NiW3 in Pm-3m by PBEsol => ΘD (elastic) 314.1 K
δ-tungsten mononitride in P-6m2 by PBEsol => ΘD (elastic) 513.0 K
AgIr2W in P4/mmm by PBEsol => ΘD (elastic) 327.1 K
TlI in Cmcm by PBEsol => ΘD (elastic) 104.2 K; vs experimental value: Debye temperature 103 K (polycrystal, calorimetric, specific heat at 1.7-20 K)
AlGaInP3 in Imm2 by GFN1-xTB (tight binding) => ΘD (elastic) 353.3 K
Al2GaScN4 in P4mm by PBEsol => ΘD (elastic) 914.8 K
ordered AlP0.5Sb0.5 in P-4m2 by PBEsol => ΘD (elastic) 365.7 K
AuK2P in Cmcm by PBEsol => ΘD (elastic) 174.0 K